Simulation summary

Within LDA, rutile titanium dioxide is found to have a Hill-averaged shear modulus G_H of 115.3 GPa, a Hill Young's modulus E_H of 299.3 GPa and a relative energy E_rel (reference: C2/m structure) of 4.11 meV per atom. Measurements on it find a shear modulus of 115 GPa (rutile) and a Young's modulus of 277 GPa (rutile).
orthorhombic AgCuIn2Na12O8 (No. 38) was studied in MACE-MPA-0 (machine-learned potential), where its Hill-averaged shear modulus G_H equals 14.03 GPa and its Hill Young's modulus E_H equals 37.15 GPa.
cubic NbHfBaKO6 (No. 216) was studied in MACE-MPA-0 (machine-learned potential), where its Hill-averaged shear modulus G_H equals 98.06 GPa, its Hill Young's modulus E_H equals 244.8 GPa, its c11 equals 315.3 GPa, its c12 equals 85.08 GPa, its c44 equals 88.10 GPa and its Poisson's ratio from the Hill-averaged bulk and shear moduli equals 0.248.
2H-SnS2 (P-3m1) was studied in PET-OMAD-S+D3(BJ) (machine-learned potential), where its Hill-averaged shear modulus G_H equals 25.97 GPa, its Hill Young's modulus E_H equals 65.15 GPa, its c11 equals 130.5 GPa, its c12 equals 40.17 GPa, its c13 equals 22.74 GPa and its c33 equals 39.42 GPa. As measured, it has a C33 of 39 GPa (2H (also labelled 1T), trigonal berndtite, single crystal, 295 K, rho*v_L^2 from time-domain Brillouin scattering velocity).